Computed values

At the PBEsol level, ScInBiO2 [I4mm] (-1.2% biaxial strain in the (001) plane) shows a mean atomic volume of 17.6 Å3/atom.
At the PBEsol level, YInS2 [R-3m] shows a mean atomic volume of 24.5 Å3/atom.
According to PBEsol+SOC, HgTe [F-43m] (+1.5% biaxial strain in the (110) plane) has a mean atomic volume of 35.0 Å3/atom. As measured, unstrained HgTe (F-43m) has a volume of 34.01 Å³/atom (diffraction).
At the Stillinger-Weber (force field) level, ZnCdSSe [#8] ((001) biaxial strain, ε = +1%) shows a mean atomic volume of 24.1 Å3/atom.